Computed values

- Al2RuCo3 [P4mm, no. 99]: BEEF-vdW density of states N(E) averaged over approximately E_F ± 0.4 eV 0.895 states/eV per atom, spin polarization ratio near the Fermi energy -43.08 %, max. atomic spin moment m_s 1.460 μB
- YMg2 [I4/mmm, no. 139]: revTPSS cell volume per atom 25.6 Å3/atom; vs experiment: YMg2 (P63/mmc): volume = 25.65 Å³/atom (diffraction)
- Zr2VC2N [I4/mmm]: MACE-MPA-0 (machine-learned potential) G_H 157.6 GPa, Hill-averaged Young's modulus 388.6 GPa, elastic modulus C11 441.0 GPa, elastic modulus C12 126.5 GPa, elastic modulus C13 129.8 GPa, elastic modulus C33 535.5 GPa
- Hf2Ge2SeS [P4mm]: PET-OMat-S (machine-learned potential) cell volume per atom 18.3 Å3/atom
- CdAg2SiSeTe3 [Cm, no. 8]: LDA E_form -0.13 eV per atom
- orthorhombic SnCd2O4: PBEsol (remark: without LO-TO splitting) highest-frequency Γ mode without LO–TO splitting 587 cm⁻¹
- Cu2LaMg [Fm-3m, no. 225], +2.4% (111) biaxial strain: r²SCAN+SOC cell volume per atom 20.7 Å3/atom
- Al2Ga3PSb4 [R3m, no. 160]: HISS cell volume per atom 26.9 Å3/atom